{"compound": "Mn₂FeGeO₇(OH)", "space_group": "Pm", "method": "DFT (r2SCAN)", "max. atomic moment [Bohr magnetons]": 3.79, "magnetization [T]": 0.00, "energy change from FM to the most stable non-FM ordering [meV per magnetic atom]": -57.7}
{"compound": "BaLaCo₂O₆", "space_group": "P4/nmm", "method": "DFT (r2SCAN)", "max. atomic moment [Bohr magnetons]": 2.63, "magnetization [T]": 0.50, "energy change from FM to the most stable non-FM ordering [meV per magnetic atom]": 2, "measured": "Ba0.5La0.5CoO3 (P4/mmm): saturation moment per atom 0.4 μB (5 K, SQUID magnetometry)"}
{"compound": "MnFeO₂", "space_group": "P4̄m2", "method": "r2SCAN+U", "max. atomic moment [Bohr magnetons]": 4.02, "magnetization [T]": 0.23, "energy change from FM to the most stable non-FM ordering [meV per magnetic atom]": -154.7}
{"compound": "Li₆Mn₄Sb₅", "space_group": "I4̄", "method": "DFT (PBE)", "max. atomic moment [Bohr magnetons]": 3.94, "magnetization [T]": 0.00, "absolute DOS spin polarization at EF [%]": 0.0, "energy change from FM to the most stable non-FM ordering [meV per magnetic atom]": -52}
{"compound": "TlMn7O12", "space_group": "Im-3", "method": "DFT (r2SCAN)", "max. atomic moment [Bohr magnetons]": 3.32, "magnetization [T]": 1.50, "absolute DOS spin polarization at EF [%]": 100}
{"compound": "ScFe2Co3", "space_group": "R3m", "method": "DFT (r2SCAN)", "max. atomic moment [Bohr magnetons]": 3.19, "magnetization [T]": 1.48, "absolute DOS spin polarization at EF [%]": 68, "energy change from FM to the most stable non-FM ordering [meV per magnetic atom]": 166}
{"compound": "Sr₂FeRuO₄", "space_group": "I4/mmm", "method": "DFT (r2SCAN)", "max. atomic moment [Bohr magnetons]": 3.25, "magnetization [T]": 0.00, "energy change from FM to the most stable non-FM ordering [meV per magnetic atom]": -9}
{"compound": "Ba₄CoO₅", "space_group": "Immm", "method": "DFT (r2SCAN)", "remark": "the magnetic order is undecided", "max. atomic moment [Bohr magnetons]": 1.42, "magnetization [T]": 0.10, "absolute DOS spin polarization at EF [%]": 65, "energy change from FM to the most stable non-FM ordering [meV per magnetic atom]": 0.0}
{"compound": "CsCrS2", "space_group": "R-3m", "method": "DFT (PBE)", "max. atomic moment [Bohr magnetons]": 2.80, "magnetization [T]": 0.00, "energy change from FM to the most stable non-FM ordering [meV per magnetic atom]": 0.0}
{"compound": "RbCoVO₄", "space_group": "P6₃", "method": "r2SCAN+U", "max. atomic moment [Bohr magnetons]": 2.47, "magnetization [T]": 0.00, "energy change from FM to the most stable non-FM ordering [meV per magnetic atom]": -3}
{"compound": "Mn₂PdH₂", "space_group": "I4/mmm", "method": "DFT (r2SCAN)", "max. atomic moment [Bohr magnetons]": 3.24, "magnetization [T]": 0.00, "absolute DOS spin polarization at EF [%]": 0.0, "energy change from FM to the most stable non-FM ordering [meV per magnetic atom]": -27}
{"compound": "Fe4NiAl8", "space_group": "I4mm", "method": "DFT (r2SCAN)", "max. atomic moment [Bohr magnetons]": 1.11, "magnetization [T]": 0.00, "absolute DOS spin polarization at EF [%]": 0.0, "energy change from FM to the most stable non-FM ordering [meV per magnetic atom]": -17}